Computed values

Formula & Space group & measured & Method & Result \\
\hline
MgZn2-type ZrRe$_2$ & - & electron–phonon coupling constant = 0.7 (hexagonal MgZn2-type C14 Laves phase, ceramic, by McMillan's formula, specific heat with McMillan formula) & linear response in PBEsol & electron-phonon coupling λ 0.89 \\
Sr$_3$ScSbSe$_3$ & P4/mmm & - & r²SCAN+rVV10 & theoretical band gap 0.22 eV \\